Computed values

When Hf4BO3 (Pm-3m) (on the lattice of Hf4BN3) is calculated with PBEsol, the bulk modulus is 219 GPa. When PuPt2Si2 (P4/nmm) (+0.5% biaxial strain in the (001) plane) is calculated with vdW-DF2 (remark: not the ground state), the density of states within about 0.2 eV of the Fermi level is 1.526 states/eV per atom, the spin polarisation near the Fermi level is 67.96 % and the largest spin moment on one atom is 5.074 μB. When monoclinic Ge₂Si₇C₃ (#8) is calculated with r2SCAN, the density of states within about 0.4 eV of the Fermi level is 0.097 states/eV per atom. We ran HSE06 on Hf5SnSi2 (I4/mcm) (remark: doubtful: it includes the strain energy of another functional's geometry) and found that its formation energy is -0.7 eV per atom. We ran HSE06 on hexagonal Ti₂PSb (#194) and found that its volume is 18 Å³ per atom. When tetragonal Hf₃Te₂ (#139) (-1.2% biaxial strain parallel to (001)) is calculated with r²SCAN+D3(BJ), the volume is 24 Å³ per atom. When PSeCl (P21/m) is calculated with LDA, the hole mass (harmonic mean over directions) is 0.747 m_e, the shear modulus (Hill average) is 14.10 GPa, the Young's modulus (Hill average) is 36.79 GPa, the median energy of the optical transitions is 3.518 eV and the Poisson's ratio (Hill average) is 0.305. We ran PBEsol on rhombohedral CdAl₄P₄Se (#160) and found that its hole mass (harmonic mean over directions) is 0.426 m_e. When triclinic C₄₈H₂₆N₂₀ (#2) (under 1.5 GPa pressure) is calculated with rVV10, the longest distance from N to its first shell of neighbours is 1.384 Å and the change in volume is -7.382 %. We ran rMS-RPBEl on CsCl-type PdAl (+0.5% uniaxial deformation along [111]) and found that its computed band gap is 0.0 eV. When orthorhombic CoPS (cobalt phosphosulfide) (#29) is calculated with mBJ, the onset of strong absorption (10 per μm) is 2.236 eV, the reflectance at 589 nm is 44.35 %, the refractive index at 589 nm is 4.981, the extinction coefficient at 589 nm is 0.167, the refractive index at 193 nm is 2.004 and the extinction coefficient at 193 nm is 2.115. We ran HSE06 on triclinic HfZr₃Si₈ (#2) and found that its computed band gap is 0.0 eV. When monoclinic IrPt₄Ni₃Si₄ (#6) is calculated with SevenNet-0 (machine-learned potential), the formation energy is -0.6 eV per atom. We ran r2SCAN on rhombohedral Fr₂Ni₂Br₃Cl₃ (#166) and found that its formation energy is -1.3 eV per atom. We ran HSE06 on CuInSnS₄ thiospinel (#74) and found that its computed band gap is 1.3 eV. In experiments on CuInSnS4 (alloy, Fd-3m), the band gap is 1.52 eV (UV-vis-NIR spectroscopy). We ran rVV10 on monoclinic C₂F₃N (#14) (under 1.5 GPa pressure) (remark: doubtful) and found that its hole mass (harmonic mean over directions) is 4.870 m_e.